Calculated properties

The (10-12) surface of Ta4AlC3 (space group P6_3/mmc) was studied in r2SCAN, where its E_vac − EF equals 3.80 eV.
The (010) surface of cation-ordered wurtzite Zn3WN4 was studied in r2SCAN, where its E_surf equals 0.98 J/m2.
Cd2As2O7 (space group C2/c) was studied in HSE06, where its cell volume per atom equals 13.8 A^3/atom. In experiments on Cd2As2O7 (C2/m), the volume is 13.55 Å³/atom (293 K, diffraction).
The (010) surface of Zr3NiO (space group Cmcm) (no spin) was studied in PBEsol, where its E_vac − EF equals 3.62 eV.
SrInAl (space group C2/m) was studied in the RPA on the bulk modulus (on r2SCAN's orbitals), where its bulk modulus K calculated within the RPA equals 46 GPa.
ErNiRu (space group Imma) was studied in r2SCAN, where its mass per unit volume equals 11.34 g/cc, its decomposition energy ΔEd (compound minus competing phases) equals 3 meV/atom and its electronic DOS g(EF) equals 0.85 per eV per atom.
Ti2Ta2NbC5 (space group R3m) was studied in r2SCAN, where its theoretical energy gap equals 0.00 eV.
Within r2SCAN, pyrochlore neodymium tin oxide is found to have a cell volume per atom of 13.6 A^3/atom.
Within r2SCAN+rVV10, Ga2AlAsTe3 (space group Cm) is found to have a modulus of rigidity (G) of 27 GPa and a Young modulus of 67 GPa.
Within r2SCAN, K2LiFeO3 (space group Cmme) is found to have a mass per unit volume of 3.08 g/cc, a decomposition energy ΔEd (compound minus competing phases) of 40 meV/atom and an energy of cohesion of 4.08 eV/atom.
Within HSE06, LiAlSi3O8 (space group P-1) is found to have a theoretical minimum vertical gap between the valence and conduction bands of 7.31 eV.
Zr5Sb4 (space group P6_3/mcm) was studied in r2SCAN, where its mass per unit volume equals 7.82 g/cc, its decomposition energy ΔEd (compound minus competing phases) equals 49 meV/atom, its energy of cohesion equals 5.07 eV/atom and its electronic DOS g(EF) equals 0.70 per eV per atom.
The (131) surface of FePd4Pt5 (space group Cmmm) was studied in r2SCAN, where its E_surf equals 1.82 J/m2.
Within r2SCAN, Y2CSe (space group P6_3/mmc) is found to have a cell volume per atom of 20.3 A^3/atom.
HfZnAl (space group Imma) was studied in OFR2, where its mass per unit volume equals 9.23 g/cc and its electronic DOS g(EF) equals 0.65 per eV per atom.
gamma-cuprous iodide (space group F-43m) was studied in HSE06, where its theoretical energy gap equals 2.67 eV. Measurements on CuI (F-43m) find a band gap of 2.94 eV (300 K, direct).
MgMnTi2O6 (space group R3) was studied in HSE06, where its cell volume per atom equals 10.5 A^3/atom.
Within r2SCAN, FeCo3Ni3 (space group R3) is found to have an incompressibility of 215 GPa.
Within r2SCAN, the (111) surface of La2Co2Rh3B4 (space group Fmmm) is found to have an E_surf of 1.86 J/m2.
Within r2SCAN, TiRu3Be8 (space group P3m1) is found to have an incompressibility of 198 GPa.
The (221) surface of La3GdO (space group Pm-3m) was studied in r2SCAN, where its E_surf equals 0.89 J/m2.
Within r2SCAN+rVV10, the (001) surface of GeI2Cl2 (space group C2/c) is found to have an ionization energy of 6.96 eV.
NiAs-type iron monoantimonide (space group P6_3/mmc) was studied in r2SCAN, where its cell volume per atom equals 18.5 A^3/atom.
Hf2CoIn (space group Fm-3m) was studied in r2SCAN, where its formation enthalpy equals -0.17 eV/atom.